[r²SCAN] hexagonal UAs (P6₃/mmc), initial structure: wurtzite: volume = 32 Å³ per atom; vs expt.: UAs (Fm-3m): volume 23.96 Å³/atom (diffraction)
[GGA-PBEsol] trigonal In₄NPBi₂ (P3m1), at 8 gigapascals: volume = 22 Å³ per atom
[r²SCAN] orthorhombic LaAg₄In (Cmmm): volume = 22 Å³ per atom
[r²SCAN] orthorhombic ordered Nb₃In₀.₂₅Al₀.₇₅ (Pmmm), +0.75% uniaxial deformation along [010]: volume = 18 Å³ per atom
[MS0] tetragonal LiCd₂InSe₄ (I-42m): volume = 28 Å³ per atom
[r²SCAN] monoclinic In₆PAs₂Sb₃ (Cm): volume = 31 Å³ per atom
[r²SCAN] Mg2RhCuO6 (R3), +1% uniaxial strain along [11-20]: volume = 10 Å³ per atom
[GGA-PBEsol] palmierite-type Ba₃Nb₂O₈ (R-3m), ε_biax = +1% in the (0001) plane: volume = 17 Å³ per atom; vs expt.: unstrained Ba3Nb2O8 (R-3m): volume 17.29 Å³/atom (diffraction)
[r²SCAN] tetragonal CdSnZn₂Te₄ (I-4), ε_biax = +0.75% in the (001) plane: volume = 34 Å³ per atom
[BEEF-vdW] rhombohedral CaPd₄O₈ (R-3m), ε_biax = +3% in the (0001) plane: volume = 15 Å³ per atom
[r²SCAN] orthorhombic Sc₇Ni₂Te₂ (Imm2), +3% uniaxial deformation along [100]: volume = 22 Å³ per atom
[LDA] tetragonal Fe₂Pd₅Ni₂Si (P4/mmm): volume = 13 Å³ per atom
[PET-OMat-S (machine-learned potential)] tetragonal MnFePdNi₉ (P4mm): volume = 11 Å³ per atom
[rVV10] monoclinic C₄H₄O₂ (P2₁), ε_biax = +1% in the (001) plane: volume = 10 Å³ per atom; vs expt.: unstrained C4H4O2 (P21): volume 10.86 Å³/atom (298 K, diffraction)
[SOGGA] orthorhombic Sc₆Ru₃Pd₂ (Immm): volume = 17 Å³ per atom
[GGA-PBEsol] monoclinic Fe₅Ni₆Sn (C2/m): volume = 11 Å³ per atom
[PET-OMat-S (machine-learned potential)] orthorhombic tridymite (SiO₂) (C222₁), +1% uniaxial deformation along [100]: volume = 16 Å³ per atom; vs expt.: unstrained SiO2 (C2221): volume 15.08 Å³/atom (diffraction)
[vdW-DF3-opt1] α-HgS: volume = 24 Å³ per atom; vs expt.: volume 23.55 Å³/atom (diffraction)
[GGA-PBEsol] EuB6 (Pm-3m): volume = 10 Å³ per atom; vs expt.: volume 10.51 Å³/atom (diffraction)
[r²SCAN] hexagonal ordered Sr₁.₅Ca₁.₅As₂N (P-62m): volume = 25 Å³ per atom
[GGA-PBEsol] fcc Nb: volume = 18 Å³ per atom; vs expt.: Nb (Im-3m): volume 17.98 Å³/atom (diffraction)
[PET-OMAD-S (machine-learned potential)] Cu2InGaS4 (I-42m), at 6 GPa: volume = 18 Å³ per atom
[PET-OMat-S (machine-learned potential)] monoclinic PtCu (C2/m): volume = 14 Å³ per atom
[MS0] lonsdaleite Si: volume = 20 Å³ per atom; vs expt.: Si (Fd-3m): volume 20.02 Å³/atom (298 K, diffraction)
[GGA-PBEsol] ZrRuCoGe (P4/nmm): volume = 14 Å³ per atom
[MACE-MPA-0 (machine-learned potential)] rhombohedral MgLa₂CrO₆ (R-3): volume = 12 Å³ per atom
[r2SCAN+D3(BJ)] monoclinic C₂H₈FN₄O₄P (Cc), -1% uniaxial deformation along [001]: volume = 9 Å³ per atom; vs expt.: unstrained C2H8FN4O4P (Cc): volume 9.40 Å³/atom (120 K, diffraction)
[vdW-DF2] monoclinic ZnCdHg₄S₂Se₄ (Cm), ε_biax = +3% in the (100) plane: volume = 32 Å³ per atom
[LDA] orthorhombic Cu₆GaSb (Pmm2), at 5 gigapascals: volume = 12 Å³ per atom
[BEEF-vdW] tetragonal IrNiCu₃Al₅ (P4mm): volume = 13 Å³ per atom
[r2SCAN+D3(BJ)] triclinic CuAgN₂C₂O₂ (P-1): volume = 14 Å³ per atom
[r²SCAN] tetragonal La₄Ni₃O₈ (I4/mmm), at 6 gigapascals: volume = 13 Å³ per atom; vs expt.: La4Ni3O8 (I4/mmm) at ambient pressure: volume 13.72 Å³/atom (diffraction)